1. ZrTe$_{5}$ (zirconium pentatelluride) in Cmcm, nanosheet, layer count 2: PBE+D3(BJ) (remark: doubtful: the k-points may have missed a band edge, or a crossing of bands) electron affinity χ 4.4 eV
2. wurtzite zinc(II) sulfide (10$\bar{1}$0) surface in P6$_{3}$mc, 13.1 Å slab: WC calculated smallest valence-to-conduction band gap at the same k-point 2.225 eV; vs measured: bulk ZnS (2H, P63mc): band gap = 3.91 eV (2 K, gap at Gamma)
3. RhNiAl$_{2}$ (110) surface in P4/mmm, 6.3 Å slab: DFT-PBE WF 4.7 eV
4. SnSi$_{3}$ in P3m1, neutral Sn monovacancy, tin-rich, 36 atoms/cell: DFT (LDA) (remark: doubtful: it includes the strain energy of another functional's geometry) formation enthalpy 2.6 eV
5. TaMoSe$_{4}$ in P$\bar{6}$m2, neutral Mo monovacancy, 24-atom supercell: PBE+D3(BJ) density of states N(E) averaged over approximately E$_{F}$ ± 0.4 eV 0.705 states/eV per atom
6. MnSe (manganese monoselenide), thin (001)-oriented layer, thickness ≈ 8 Å, Fe substituted for the outermost Mn: DFT-PBEsol mean distance to the closest neighbouring atom 2.505 Å, distance between the outermost atomic planes 5.237 Å, first-neighbor distance from a substitutional site to the film's host atoms 2.391 Å
7. perovskite calcium manganese oxide (100) surface in Pnma, 5.4 Å slab: DFT (LDA) (remark: not the ground state) magnetic moment 0.6 μ_B/atom
8. Li$_{2}$Pt in P6/mmm: PBE+SOC density of states N(E) averaged over approximately E$_{F}$ ± 0.2 eV 0.243 states/eV per atom, average electron speed at the Fermi level 7.492 10⁵ m/s
9. In in Im-3m: LDA+SOC density of states N(E) averaged over approximately E$_{F}$ ± 0.2 eV 0.471 states/eV per atom, average electron speed at the Fermi level 14.50 10⁵ m/s
10. ThRu3B2 in P6/mmm: PET-MAD-S 1.6 (machine-learned potential) bulk modulus B 224 GPa
11. Ti$_{2}$SiGe in C2/m, In replacing Si, 14.3% In substitution: DFT-PBEsol density of states N(E) averaged over approximately E$_{F}$ ± 0.4 eV 0.651 states/eV per atom
12. W$_{2}$Mo$_{3}$ (100) surface in C2/m, 19.2 Å slab: DFT-PBE (remark: doubtful: it includes the strain energy of another functional's geometry) surface energy γ 3.1 J m⁻²
13. TiO$_{2}$ (titanium(IV) oxide) in P3$_{1}$21, (10$\bar{1}$1) surface plane, 7.8 Å slab: DFT-PBE calculated smallest valence-to-conduction band gap at the same k-point 3.552 eV; vs measured: bulk TiO2 (anatase, I41/amd): smallest direct gap = 3.5 eV
14. tetragonal hafnium dioxide, neutral O monovacancy, hafnium-rich, 24 atoms/cell: DFT-PBE formation enthalpy 0.9 eV
15. Ir$_{2}$GeSi in P2$_{1}$: DFT-PBE bulk modulus B 225 GPa
16. CSi$_{2}$ in C2/m: DFT-PBE formation energy from the elements 0.2 eV per atom
17. ordered MoS0.5Se0.5Te in P3m1, #156, point defect Fe_Mo (next to 3 S and 3 Te), substitution level 1/8: DFT (LDA) (remark: doubtful: it includes the strain energy of another functional's geometry) substitution energy 1.9 eV
18. orthorhombic strontium difluoride: DFT-PBEsol mean atomic volume 15 Å^3/atom; vs measured: SrF2 (Fm-3m): volume = 15.54 Å³/atom (diffraction)
19. AgInTe$_{2}$ (silver indium ditelluride) in P$\bar{4}$m2: r2SCANh calculated bandgap energy 0.7 eV; vs measured: AgInTe2 (I-42d): band gap = 0.96 eV
20. Au$_{3}$CdPb in P3m1: DFT-PBEsol mean atomic volume 22 Å^3/atom
21. KAg2SbTe4 in I-42m, (100) surface, 14.6 Å film: SevenNet-l3i5 (machine-learned potential) surface energy γ 0.1 J m⁻²
22. TiIn$_{3}$ in Imm2: DFT-PBEsol mass density 7.736 g cm⁻³, mean distance to the closest neighbouring atom 2.968 Å, lattice constant a 3.182 Å, cell length b 10.02 Å, c-axis length 5.283 Å, mean separation ⟨d⟩ between titanium and its 12 closest neighbors 3.084 Å
23. RuNiSi4 in C2/m, (100) surface, 12.4 Å film: DFT-PBEsol mean distance to the closest neighbouring atom 2.321 Å, extent of the slab's atomic coordinates along the surface normal 10.75 Å, minimum atomic pair distance r$_{min}$ 2.282 Å
24. SnS$_{2}$ (stannic sulfide), nanosheet: HSEsol electron affinity χ 5.1 eV